{"formula": "YIn₅AlN₇", "sg": "#160", "xc": "r2SCAN meta-GGA", "remark": "doubtful", "hole mass (harmonic mean over directions) [m_e]": 0.673}
{"formula": "Be4FeSi", "sg": "F-43m", "xc": "B1WC", "volume [Å³/atom]": 8.0}
{"formula": "Zr₄Ti₂VBi", "sg": "#38", "xc": "GGA-PBEsol", "lowest optical phonon at the zone centre (negative if imaginary) [cm⁻¹]": 65.19}
{"formula": "Ba₂Os₃O₈", "sg": "#12", "xc": "GGA-PBEsol", "volume [Å³/atom]": 14.9}
{"formula": "ordered Ba₀.₂₅Sr₀.₇₅HfO₃", "sg": "#38", "xc": "SG4", "remark": "doubtful", "hole mass (harmonic mean over directions) [m_e]": 1.987}
{"formula": "LuAsO4", "sg": "I41/a", "xc": "PET-OMat-S (machine-learned potential)", "volume [Å³/atom]": 11.4, "measured": "LuAsO4 (I41/amd): volume = 12.53 Å³/atom (diffraction)"}
{"formula": "cubic NbCo₂Sn", "xc": "SCAN", "density of states within about 0.2 eV of the Fermi level [states/eV per atom]": 0.341, "mean Fermi velocity [10⁵ m/s]": 3.792, "spin polarisation near the Fermi level [%]": 85.38, "largest spin moment on one atom [μB]": 1.464}
{"formula": "La₂AgSi₂", "sg": "#12", "xc": "GGA-PBEsol", "mean distance from the Ag site to its 3 nearest neighbours [Å]": 2.561}
{"formula": "HfFe2B2", "sg": "I4/mmm", "xc": "PBEsol+SOC", "density of states within about 0.4 eV of the Fermi level [states/eV per atom]": 0.629, "largest spin moment on one atom [μB]": 1.396, "largest orbital moment on one atom, in size [μB]": 0.034}
{"formula": "ordered CuAl₀.₅In₀.₅O₂", "sg": "#166", "case": "on the lattice of Cu2InGaO4", "xc": "HSE06 hybrid DFT", "theoretical smallest direct gap [eV]": 2.956, "shear modulus (Hill average) [GPa]": 47.77, "Young's modulus (Hill average) [GPa]": 127.7, "elastic constant C11 [GPa]": 176.1, "elastic constant C12 [GPa]": 81.00, "elastic constant C13 [GPa]": 83.91}
{"formula": "Ti4CoAg3", "sg": "P4/mmm", "xc": "RPA@PBEsol", "remark": "doubtful: it includes the strain energy of another functional's geometry", "formation energy [eV/atom]": -0.02}
{"formula": "MnFe3Ga4", "sg": "P4/mmm", "xc": "GGA-PBEsol", "net magnetic moment [μB/atom]": 0.47}
{"formula": "Hg₄PbSe₂Te₃", "sg": "#160", "xc": "WC", "volume [Å³/atom]": 35.3}
{"formula": "ZrPdSi", "sg": "#62", "xc": "PET-MAD-S 1.6+D3(BJ) (machine-learned potential)", "volume [Å³/atom]": 16.2}
{"formula": "Sc₄GeSe₃", "sg": "#13", "case": "-1% biaxial strain in the (001) plane", "xc": "PET-MAD-S 1.6 (machine-learned potential)", "energy relative to the unstrained cell [meV/atom]": 1.811, "mean in-plane stress, positive in tension [GPa]": -1.433}
{"formula": "NbSn2S6", "sg": "R-3", "xc": "DFT-LDA", "remark": "doubtful: it includes the strain energy of another functional's geometry", "formation energy [eV/atom]": -0.80}